{"formula": "KInCl3", "sg": "R3", "xc": "DFT (PBEsol)", "volume [Å³ per atom]": 30.6}
{"formula": "SnPb3Te4", "sg": "Cmmm", "xc": "DFT (PBEsol)", "computed band gap [eV]": 0.26}
{"formula": "Au5Zr3", "sg": "P4/mmm", "xc": "MS2", "density of states within about 0.2 eV of the Fermi level [states/eV per atom]": 0.619}
{"formula": "C10H12N2O8S2", "sg": "P-1", "measured": "volume 10.53 Å³/atom (diffraction)", "xc": "rVV10", "volume [Å³ per atom]": 10.3}
{"formula": "HgB4O7", "sg": "Cmcm", "xc": "vdW-DF-C09", "remark": "doubtful: it includes the strain energy of another functional's geometry", "energy of formation [eV per atom]": -2.29}
{"formula": "C4Br4S3", "sg": "P-1", "xc": "DD-r2SCANH", "computed smallest direct gap [eV]": 3.896}
{"formula": "PuNaCO5", "sg": "P6_3/mmc", "case": "+3.6% biaxial strain parallel to (11-20)", "xc": "DFT (r2SCAN)", "net moment [μB per atom]": 0.38}
{"formula": "PbAg2BaSSe3", "sg": "Cm", "xc": "DFT (PBEsol)", "density of states within about 0.2 eV of the Fermi level [states/eV per atom]": 0.542}
{"formula": "Nb3Mn", "sg": "P4/nmm", "xc": "MGGAC", "remark": "not the ground state", "computed band gap [eV]": 0.00}
{"formula": "Ni2Ge", "sg": "P6_3/mmc", "case": "+1.6% uniaxial deformation along [11-20], cell otherwise fixed", "xc": "rSCAN", "density of states within about 0.2 eV of the Fermi level [states/eV per atom]": 0.590}
{"formula": "Ni3Ti", "sg": "P6_3/mmc", "xc": "PET-OMat-S (machine-learned potential)", "volume [Å³ per atom]": 11.7}
{"formula": "InAuPdZr", "sg": "F-43m", "case": "+2% (111) biaxial strain, out-of-plane dimension fixed", "xc": "DFT (r2SCAN)", "mean distance to the nearest neighbour [Å]": 2.887, "shortest distance from Zr to its first shell of neighbours [Å]": 2.887, "longest distance from Zr to its first shell of neighbours [Å]": 2.944}
{"formula": "CsGeO", "sg": "I4/mmm", "xc": "MACE-MPA-0 (machine-learned potential)", "remark": "doubtful: it relaxed to a cell whose proportions differ from the given one's by over 8%", "volume [Å³ per atom]": 34.8}
{"formula": "Au5Co4", "sg": "I4/mmm", "xc": "EAM (force field)", "remark": "doubtful: it relaxed to a cell whose proportions differ from the given one's by over 8%; without LO-TO splitting", "top optical phonon [cm⁻¹]": 192}
{"formula": "Ta2Ti", "sg": "P6_3/mmc", "xc": "rMS-RPBEl", "density of states within about 0.4 eV of the Fermi level [states/eV per atom]": 1.589}
{"formula": "Al6NbTi", "sg": "C2/m", "xc": "DFT (r2SCAN)", "lattice constant a [Å]": 9.398, "lattice constant b [Å]": 3.822, "lattice constant c [Å]": 7.649, "density [g/cm³]": 4.008, "mean distance to the nearest neighbour [Å]": 2.699, "β of the conventional cell [°]": 114.1}
{"formula": "Ge2SiN4", "sg": "I-42d", "case": "uniaxial [001] strain of -2%", "xc": "DFT (r2SCAN)", "median energy of the optical transitions [eV]": 9.399, "energy relative to the unstrained cell [meV/atom]": 2.935, "uniaxial stress, positive in tension [GPa]": -4.202}
{"formula": "NiPdCaSrAs4", "sg": "P1", "xc": "DFT (PBEsol)", "volume [Å³ per atom]": 20.0}
{"formula": "ZnCuS2O8", "sg": "C2/m", "xc": "HISS", "computed band gap [eV]": 4.38}
{"formula": "SnSr2S3", "sg": "C2/c", "xc": "hybrid DFT (HSE06)", "density [g/cm³]": 4.043, "mean distance to the nearest neighbour [Å]": 2.971, "lattice constant a [Å]": 7.330, "lattice constant b [Å]": 12.67, "lattice constant c [Å]": 7.322, "β of the conventional cell [°]": 109.5}
{"formula": "Pd2NiTi3Ge2Si", "sg": "Amm2", "xc": "DFT (r2SCAN)", "density [g/cm³]": 7.414, "mean distance to the nearest neighbour [Å]": 2.476, "lattice constant a [Å]": 3.684, "lattice constant b [Å]": 11.26, "lattice constant c [Å]": 6.357, "mean distance from the Ni site to its 4 nearest neighbours [Å]": 2.364}
{"formula": "TiCoPtZn", "sg": "F-43m", "xc": "PET-OMat-S (machine-learned potential)", "remark": "not the ground state", "bulk modulus [GPa]": 173}
{"formula": "wurtzite CdSe", "sg": "P6_3mc", "case": "uniaxial [1-100] strain of -1.2%", "measured": "unstrained CdSe (hexagonal, P63mc): band gap 1.8 eV", "xc": "OFR2", "computed band gap [eV]": 0.77}
{"formula": "La3YAu4Ge4", "sg": "C2/m", "xc": "r2SCAN+SOC", "computed band gap [eV]": 0.00}
{"formula": "InPd3NiLa", "sg": "R3m", "xc": "DFT (PBEsol)", "remark": "without LO-TO splitting", "top optical phonon [cm⁻¹]": 267}
{"formula": "MgNa2IBr3", "sg": "Immm", "case": "under 1.5 GPa", "xc": "MGGAC", "median energy of the optical transitions [eV]": 9.319}
{"formula": "SnPt4U", "sg": "F-43m", "xc": "MACE-MPA-0 (machine-learned potential)", "longitudinal speed of sound in a polycrystal [km/s]": 3.770, "transverse speed of sound in a polycrystal [km/s]": 1.690, "elastic Debye temperature [K]": 214.5}
{"formula": "inverse perovskite InSc3N", "case": "under 3 GPa", "xc": "LAK", "density of states within about 0.2 eV of the Fermi level [states/eV per atom]": 0.493}
{"formula": "Pd3Fe", "sg": "Pmmn", "case": "↑↓↑↓ spin order", "measured": "Pd3Fe (Cu3Au type, Pm-3m): saturation moment per atom 1.1 μB (atomically ordered, low temperature)", "xc": "DFT (PBEsol)", "net moment [μB per atom]": 0.00}
{"formula": "Hg2Os2LaC", "sg": "P4/mmm", "xc": "hybrid DFT (HSE06)", "lowest optical phonon at the zone centre (negative if imaginary) [cm⁻¹]": 50.07}
{"formula": "ScPt5Sb", "sg": "P4/mmm", "case": "+1.2% uniaxial strain along [100]", "xc": "HISS+SOC", "volume [Å³ per atom]": 17.0}
{"formula": "CoZrHf2", "sg": "Cmc2_1", "case": "uniaxial [100] strain of -2.4%", "xc": "PET-MAD-S 1.6 (machine-learned potential)", "volume [Å³ per atom]": 19.2}